Simulation summary

r²SCAN predicts that orthorhombic CaCu₂O₃ (space group Pmmn, orthorhombic) (+1.5% uniaxial strain along [100]) has a lattice constant a of 4.135 Å, a lattice constant b of 9.978 Å, a lattice constant c of 3.559 Å, a mass per unit volume of 4.867 g/cm3, an average nearest-neighbor distance of 1.923 Å and a minimum first-shell distance around Cu of 1.850 Å. In experiments on CaCu2O3 (Pmmn), a = 9.946, b = 4.079, c = 3.46 Å (on the paper's own axes).
optB88-vdW gives Ti2Fe (space group I4/mmm) (+0.5% biaxial strain in the (110) plane) a density of states N(E) averaged over approximately E_F ± 0.2 eV of 1.170 states/eV per atom and an average Fermi velocity of 2.486 10⁵ m/s.
GGA-PBEsol predicts that TiCo6Al6 (space group Immm) (+2% biaxial strain in the (001) plane) has a volume of 12.8 Å³/atom.
MS1 predicts that orthorhombic AgSn (space group Cmmm, orthorhombic) has a R(589 nm) of 79.28 %, an index of refraction at 589 nm of 1.398, an index of refraction at 193 nm of 0.698 and an imaginary refractive index (193 nm) of 1.686.
rMS-RPBEl predicts that Ba3SrGe2O6 (space group P-3m1) (-2% biaxial strain in the (10-10) plane) has a harmonic mean of the directional hole effective masses of 1.143 m₀.
HSE predicts that tetragonal Y₂BiO₂ (space group I4/mmm, tetragonal) (at 7.5 GPa) has a density of states N(E) averaged over approximately E_F ± 0.2 eV of 0.097 states/eV per atom.
HSE predicts that monoclinic TlCuTiTe₃ (space group P2₁/m, monoclinic) has a calculated bandgap of 0.62 eV.
DD-r2SCANH predicts that SrSnZr2O6 (space group R3) has a calculated E_g^dir of 4.973 eV.
LAK predicts that MnAl12 (space group Im-3) (at 10 GPa) has a density of states N(E) averaged over approximately E_F ± 0.4 eV of 0.221 states/eV per atom.
GGA-PBEsol gives rhombohedral FeCu₂Al₄ (space group R3m, rhombohedral) (R3m order with 75% unlike pairs) a calculated bandgap of 0.00 eV.
GGA-PBEsol gives orthorhombic AgFeSnSe₄ (space group Imma, orthorhombic) (-1% biaxial strain in the (001) plane) a lattice constant a of 7.274 Å, a lattice constant b of 7.645 Å, a lattice constant c of 10.98 Å, a mass per unit volume of 6.508 g/cm3, an average nearest-neighbor distance of 2.458 Å and a minimum first-shell distance around Ag of 2.560 Å.
PBE0@PBE gives double perovskite Cs₂NaYBr₆ (+1.6% biaxial strain in the (001) plane, other dimensions held) a calculated bandgap of 6.41 eV.
r²SCAN predicts that Rb3Cs3Cd6AsP5 (space group P31m) (-2.25% uniaxial strain along [1-100]) has a calculated E_g^dir of 0.477 eV.
r²SCAN gives tetragonal LiCd₂GaTe₄ (space group I4̄2m, tetragonal) a calculated E_g^dir of 1.721 eV.
GGA-PBEsol predicts that orthorhombic ZrCoNiCu (space group Pmmm, orthorhombic) has a v_t (polycrystal) of 3.116 km/s and a Debye temperature (elastic) of 442.6 K.
TM gives tetragonal Rh₈Ge (space group I4/mmm, tetragonal) a density of states N(E) averaged over approximately E_F ± 0.2 eV of 1.490 states/eV per atom.
PET-OMat-S (machine-learned potential) gives rhombohedral Zn₃InAlTe₆ (space group R3, rhombohedral) an E_f of -0.44 eV/atom.
WC gives tetragonal CoPt₃Al₁₂ (space group P4/mmm, tetragonal) (-1.5% biaxial strain in the (001) plane) a calculated bandgap of 0.00 eV.
vdW-DF3-opt1 predicts that cubic MgZnC (space group P4̄3m, cubic) has an E_f of 0.37 eV/atom.
r²SCAN gives tetragonal MnPt₇ (space group I4/mmm, tetragonal) a total magnetic moment per atom of 0.67 μB per atom.
PET-OMAD-S (machine-learned potential) gives K4LiCuAsBi (space group Cm) a B_0 of 16 GPa.
MACE-MPA-0 (machine-learned potential) gives trigonal Mg₂Hg₂SSe₃ (space group P3m1, trigonal) (on the lattice of Mg2Cd2SSe3) a B_0 of 45 GPa.
HSEsol+SOC predicts that NbRu5CuAl5 (space group I-4m2) has a calculated bandgap of 0.00 eV.
GGA-PBEsol gives triclinic K₂CaTiSe₄ (space group P1̄, triclinic) (P-1 order) (remark: doubtful) an electron band mass of 1.62 m₀.